PBEsol run on La6MnZnN2 (lanthanum manganese zinc nitride) (I4/mmm), under biaxial strain of -1.2% in the (110) plane finished: lowest zone-centre optic mode frequency (negative when imaginary) = 22.16 1/cm
r2SCAN run on AsInTeZn (R3m) finished: theoretical electronic band gap = 0.62 eV
r2SCAN-L run on Mg2Cu3Sb (R-3m) finished: electronic density of states near the Fermi level (within about 0.2 eV) = 0.269 states/eV per atom
rev-vdW-DF2 run on r-BN (R3m) finished: theoretical electronic band gap = 4.09 eV; vs observed: optical gap 5.95 eV (3-layer polytype, 8 K, micro-photoluminescence)
r2SCAN run on intermetallic Mg2CdPd3Zn2 (Immm) (remark: without LO-TO splitting) finished: highest-frequency Γ mode without LO–TO splitting = 267 1/cm
HSEsol run on Cs2HgBr (cesium mercury bromide) (Cmcm) finished: theoretical electronic band gap = 0.00 eV
HSE06 run on lithium niobate-type GeO3Zn finished: theoretical electronic band gap = 3.68 eV
rev-vdW-DF2 run on 3R graphite (C) (remark: without LO-TO splitting) finished: highest-frequency Γ mode without LO–TO splitting = 1555 1/cm; vs observed: C (diamond, Fd-3m): highest zone-centre phonon 1331 cm⁻¹ (Raman)
PBEsol run on AsO8Sr3V (R3m) finished: theoretical minimum direct energy gap = 3.960 eV
PET-OMat-S (machine-learned potential) run on Al2AsIn3Sb4 (R3m) finished: lowest zone-centre optic mode frequency (negative when imaginary) = 26.14 1/cm
r2SCAN run on B2PSb (R3m), +2% strain along the [11-20] axis, no transverse cell relaxation finished: lowest zone-centre optic mode frequency (negative when imaginary) = 86.68 1/cm
HSE06 run on PtCu3Al4 (P4/mmm) finished: bulk modulus = 132 GPa
rev-vdW-DF2 run on La3In2 (Immm) finished: electronic density of states near the Fermi level (within about 0.2 eV) = 0.955 states/eV per atom
r2SCAN run on CMgN2 (R-3m) (remark: doubtful: two programs disagree under PBEsol) finished: lattice thermal conductivity (κxx + κyy + κzz)/3 at 300 K = 27.05 W m⁻¹ K⁻¹, κph(300 K) perpendicular to the c axis = 25.80 W m⁻¹ K⁻¹, c-axis κ_lat at 300 K = 29.57 W m⁻¹ K⁻¹, mean κ_lat of the monoisotopic crystal at T = 300 K = 28.08 W m⁻¹ K⁻¹
rMS-RPBEl run on intermetallic HfZrZnIn (I4/mmm), at 5 GPa finished: average volume per atom = 18.9 Å^3/atom
PET-MAD-S 1.6 (machine-learned potential) run on intermetallic HfIr2Zn (P4/mmm) finished: average volume per atom = 15.3 Å^3/atom